Compound & Space group & System & Functional & Calculated band gap E_g [eV] & experiment \\
\hline
(100) GaZn3Ba surface & No. 107 & d_slab = 9.0 Å & HSE06 & 0.00 & - \\
(010) CuAuBa2 surface & No. 38 & d_slab = 9.1 Å & AM05 & 0.00 & - \\
CrSbS3 & No. 62 & - & HSE12 & 2.04 & band gap = 0.9 eV (resistivity against temperature) \\
Ag2Ca3Ba2 & No. 12 & - & HSE03 & 0.00 & - \\
(100) In2CuAgTe4 surface & No. 121 & d_slab = 15.8 Å & PBEsol & 0.16 & - \\
Ni2PtGe4 & No. 166 & - & r²SCAN-L & 0.00 & - \\
Co2Ir2Ru & No. 164 & - & r2SCAN & 0.00 & - \\
(101) AuLaO surface & No. 129 & d_slab = 3.5 Å & HSE12s & 1.56 & - \\